DFT-HSE06 gives LuGeTaO6 [P312] an average volume per atom of 11.9 A^3/atom.
When V2O3 (R-3c) is measured, the volume is 9.91 Å³/atom (diffraction). DFT-r2SCAN gives bixbyite vanadium(III) oxide an average volume per atom of 10.2 A^3/atom.
r²SCAN+U predicts that Li7Co3O10 [C2/m] has an average volume per atom of 8.0 A^3/atom.
DFT-r2SCAN predicts that CaLa4Si3O13 [P6_3] has an average volume per atom of 13.7 A^3/atom.